Simulation summary

| crystal | symmetry | case | theory | remark | result | expt. |
|---|---|---|---|---|---|---|
| Ca2VO4 | Pbam | - | HSE | - | calculated Eg 3.16 eV | - |
| Sc4HfSiO4(AsO4)4 | Imma | (110) slab | r²SCAN | - | surface energy per unit area 1.06 J m-2 | - |
| SrLaTe2 | P4/mmm | - | r2SCAN+rVV10 | - | crystal density 5.73 g/cm3; energy above the lowest-energy combination of other phases 34 meV/atom; E_coh 4.70 eV/atom; DOS at the Fermi level 0.40 per eV per atom | - |
| Ca7GeTe8F48 | R3m | (11-20) surface | r²SCAN | perhaps lowered by a distortion | surface energy per unit area 0.32 J m-2 | - |
| KZr2TiN4 | R-3m | - | r²SCAN | - | weighted surface energy of the Wulff shape 0.89 J m-2; relative area of the most exposed facet family in the Wulff construction 70 %; flatness of the equilibrium crystal shape 1.64; elongation of the Wulff shape 1; ECS sphericity 0.81; formation energy at a particle size of 5 nm -1.457 eV/atom | - |
| NiSnO3 (nickel(II) stannate) | R3c | - | r2SCAN+U | - | crystal density 6.79 g/cm3; energy above the lowest-energy combination of other phases 22 meV/atom | - |
| Ti2B3 | Cmcm | - | r²SCAN | - | atomic volume 9.3 Å³/atom | - |
| Sr2CoMnSi2O10 | P21 | - | r²SCAN | - | crystal density 4.52 g/cm3; energy above the lowest-energy combination of other phases 102 meV/atom; E_coh 5.61 eV/atom | - |
| perovskite YGaO3 | - | H at an interstitial site | the study of a defect in HSE06 (on r2SCAN+rVV10's structures) | - | HSE06 donor ionisation energy of interstitial hydrogen (level below EC) 1.11 eV; HSE06 defect acceptor level above the VBM 4.81 eV; deepest defect level from the nearest band edge (HSE06) 1.11 eV | - |
| trirutile-type magnesium bismuthate | - | - | r²SCAN | - | r2SCAN electronic dielectric constant 5.91 | - |
| Li2CuI3 | Cmc21 | - | HSE | - | calculated Eg 4.11 eV | - |
| CuInGeSe4 | I-4 | (100) slab | the study of adsorption in HSE06 (starting from r2SCAN+rVV10's structures) | - | DFT-HSE06 adsorption energy of atomic hydrogen 0.55 eV | - |
| Er2O2Se (erbium oxyselenide) | P-3m1 | - | r²SCAN | - | shear modulus 73 GPa; elastic modulus 184 GPa | - |
| Mg3Be8Al6GeSiN16 | P3m1 | - | r²SCAN | - | magnetic moment 0.00 μ_B/atom | - |
| Pd7Al13 | Pm | - | r²SCAN | - | ΔEf -0.69 eV/atom | - |
| CaBi2O4 | C2/m | - | r2SCAN+rVV10 | - | crystal density 7.33 g/cm3; energy above the lowest-energy combination of other phases 24 meV/atom; E_coh 4.57 eV/atom | - |
| WSi | P213 | dilute Sb impurity | r²SCAN | - | solution energy of Sb 1.64 eV; dissolution energy of antimony at saturation 1.64 eV; lattice volume change per dissolved antimony atom 8.4 Å³; heat of solution at saturation minus that from the element 0.00 eV | - |
| GaRe2O6 | P-31m | - | r²SCAN | - | atomic volume 10.2 Å³/atom | - |
| Ti9GeAs8 | P-6m2 | - | r2SCAN+rVV10 | - | shear modulus 75 GPa; elastic modulus 189 GPa | - |
| Sr2Zn3In5 | Ibam | - | r²SCAN | - | mean formation energy of a set of vacancies 1.02 eV | - |
| Ti2IrO6 | P42/mnm | - | r²SCAN | - | maximum magnetic moment on an individual atom 0.44 μB; μ_0M_s 0.12 T; energy advantage of parallel spin alignment over the best alternative arrangement 13 meV per magnetic atom | - |
| Li2NbF6 | P-31m | - | r²SCAN | the magnetic order is undecided | maximum magnetic moment on an individual atom 0.50 μB; μ_0M_s 0.12 T; energy advantage of parallel spin alignment over the best alternative arrangement 0.0 meV per magnetic atom | - |
| Li2ZnSe2 | P42/nmc | - | HSE | - | calculated lowest direct bandgap 2.76 eV; calculated E_gap with SO coupling 2.63 eV | - |
| Cu2HgSiTe3Se | Cm | - | HSE06 with spin-orbit coupling where it matters, averaged at 300 K, over all directions | - | average hole effective mass (HSE06) 0.31 mₑ | - |
| SrIrO3 | P6322 | - | r²SCAN | - | calculated Eg 0.00 eV | SrIrO3 (Pnma): band gap = 0 eV (a metal, no gap) |
| Ni20GaGe2B6 | Fm-3m | N at an interstitial site | r²SCAN | - | N–host binding energy for a single guest atom -1.74 eV; lattice volume expansion due to a single nitrogen interstitial 8.4 Å³; change in total magnetization of the cell upon insertion of one N atom 0.00 μB | - |
| MgHfTiRu3 | P3m1 | - | r²SCAN | - | ΔEf -0.54 eV/atom | - |
| Ta2Ga5Al | P-4m2 | - | HSE | - | calculated Eg 0.00 eV | - |
| ScHf7N10 | P1 | - | r²SCAN | - | shear modulus 143 GPa; elastic modulus 349 GPa | - |
| CaAlSiBO6 | C2 | - | r²SCAN | - | ΔEf -3.09 eV/atom | - |
| MgInAlAs2Te | P63mc | - | HSE | - | calculated lowest direct bandgap 1.70 eV; calculated E_gap with SO coupling 1.53 eV | - |
| YBi3O6 | R3 | - | SCAN | - | magnetic moment 0.00 μ_B/atom | - |